Simulation summary

Within SevenNet-l3i5 (machine-learned potential), Sr2CdO3 (Imm2) is found to have a volume of 16.5 Å³/atom.
CaO (P6₃/mmc, hexagonal) was studied in DFT-HSE06, where its volume equals 13.8 Å³/atom. Experimentally, CaO (Fm-3m) has a volume of 13.95 Å³/atom (298 K, diffraction).
Within GFN1-xTB (tight binding), SiC (P3m1) (+3% biaxial strain in the (11-20) plane) is found to have a volume of 11.8 Å³/atom. Measurements on unstrained SiC (R3m) find a volume of 10.35 Å³/atom (diffraction).
YRh₃B₂ (P6/mmm, hexagonal) was studied in PET-MAD-S 1.6 (machine-learned potential), where its volume equals 13.0 Å³/atom.
MgBeAsH (P3m1, trigonal) was studied in HSE12, where its volume equals 12.9 Å³/atom.
KNaSe (P4/nmm, tetragonal) was studied in DFT-PBEsol, where its volume equals 28.4 Å³/atom. In the lab, KNaSe (Pnma) shows a volume of 28.00 Å³/atom (diffraction).
Within SevenNet-l3i5 (machine-learned potential), MgNbZnNi (F4̄3m, cubic) is found to have a volume of 15.4 Å³/atom.
ZrTiW (Imma, orthorhombic) was studied in PET-OMat-S (machine-learned potential), where its volume equals 18.8 Å³/atom.
V₂CuCS₂ (P3m1, trigonal) was studied in TPSS, where its volume equals 12.8 Å³/atom.
Ta₆As₅P (P6̄2m, hexagonal) was studied in DFT-PBEsol, where its volume equals 16.8 Å³/atom.
Li₃PSe₃S (Cm, monoclinic) was studied in DFT-r2SCAN, where its volume equals 22.1 Å³/atom.
Mg₂ZnAs₂ (P3m1, trigonal) was studied in SCAN, where its volume equals 19.9 Å³/atom.
Within DFT-r2SCAN, Al₃P₂As (Pmm2, orthorhombic) is found to have a volume of 21.3 Å³/atom.
Within optB88-vdW, SrCu (R-3m) (-3% uniaxial strain along [0001]) is found to have a volume of 30.6 Å³/atom.
Within r2SCAN+rVV10, Ba₂InO₃Cl (P4/nmm, tetragonal) is found to have a volume of 19.0 Å³/atom.
Within SevenNet-0 (machine-learned potential), Pb₂ZrHfO₆ (R3m, rhombohedral) is found to have a volume of 15.0 Å³/atom.
Within DFT-r2SCAN, K₂InBiIBr₅ (P1, triclinic) is found to have a volume of 40.3 Å³/atom.
Hf₃Bi (Pm3̄n, cubic) was studied in r2SCAN+rVV10, where its volume equals 22.1 Å³/atom.
Within optB86b-vdW, Zr₃S₃Se₂Te (P3m1, trigonal) is found to have a volume of 24.4 Å³/atom.
H₃OI (R3m, rhombohedral) was studied in HSE06+D3, where its volume equals 17.4 Å³/atom.
Within DFT-r2SCAN, Au₃Ag₂ (C2/m, monoclinic) (+2.4% biaxial strain in the (001) plane) is found to have a volume of 17.6 Å³/atom.
HfTiN (P3m1, trigonal) was studied in DFT-PBEsol, where its volume equals 13.7 Å³/atom.
AgTaCu₂ (P6̄m2, hexagonal) was studied in DFT-HSE06, where its volume equals 15.4 Å³/atom.
Within DFT-HSE06, Sb2O3 (P31c) is found to have a volume of 17.2 Å³/atom. As measured, Sb2O3 (Fd-3m) has a volume of 17.34 Å³/atom (diffraction).
Ca₂AuCuP₂ (P6̄m2, hexagonal) (+1% biaxial strain in the (10-10) plane) was studied in SevenNet-0 (machine-learned potential), where its volume equals 20.1 Å³/atom.
Within DFT-HSE06, CaPb3Se4 (Cmmm) is found to have a volume of 28.7 Å³/atom.
monoclinic AlNbO4 (C2/m) (+1.5% uniaxial strain along [010]) was studied in SevenNet-l3i5 (machine-learned potential), where its volume equals 12.3 Å³/atom.
Cu₃AsS₂Se₂ (C2, monoclinic) was studied in MACE-MPA-0 (machine-learned potential), where its volume equals 20.3 Å³/atom.
Sr₂Lu₂Cu₂Se₃S₃ (Cm, monoclinic) (+1.5% uniaxial strain along [010]) was studied in DFT-r2SCAN, where its volume equals 22.6 Å³/atom.
Sc₄PAsBi₂ (P2/m, monoclinic) was studied in r2SCAN+SOC, where its volume equals 23.0 Å³/atom.
Sc2FeCuCo4C2 (I4/mmm) (at 2 GPa) was studied in DFT-HSE06, where its volume equals 10.8 Å³/atom.
WMoS₃Se (P3m1, trigonal) (+3.6% uniaxial strain along [0001]) was studied in GFN1-xTB (tight binding) (remark: doubtful: it relaxed to a cell whose proportions differ from the given one's by over 8%), where its volume equals 18.3 Å³/atom.